DFT results

Q: What does PBE+D3(BJ) give for a sheet of Sn₃Se₄S₂ (space group P1̄) (2L)?
A: The cleavage energy Ecl is 0.35 J/m^2.

Task: estimate the LDA result for V_{Cs}⁰ in CsAlO₂ (space group Fd3̄m) (supercell of 32 atoms).
Answer: average nearest-neighbor outward relaxation at the defect site -0.079 angstrom and max. displacement of host atoms 0.447 angstrom

Q: What does Stillinger-Weber (force field) give for CdHgZnTe3 (space group Imm2)?
A: The average volume per atom is 31.9 Å^3/atom.

Q: What does PBE give for MgO?
A: The calculated energy band gap is 4.89 eV.
Experimentally, it has a band gap of 7.8 eV.

Task: estimate the PBEsol result for WMo₂Si₆ (space group Immm).
Answer: electronic density of states near the Fermi level (within about 0.2 eV) 0.084 states/eV per atom

Task: estimate the PBE result for a (11-20) film of LuScSbBi (thickness ≈ 9 Å, As substituted for the outermost Bi).
Answer: ionization energy 4.06 eV

Task: estimate the SevenNet-0+D3(BJ) (machine-learned potential) result for Sb_{Sn} in TiSnS₄ (space group P3m1) (1/4 substitution).
Answer: energy of substitution 0.70 eV

Q: What does PET-OMat-S (machine-learned potential) give for V_{Si}⁰ (site 1 of 4) in Sn₂Si₄C₅Ge (space group P3m1) (36-site supercell, all Δμ = 0 relative to the elemental phases)?
A: The ΔEf is -0.76 eV.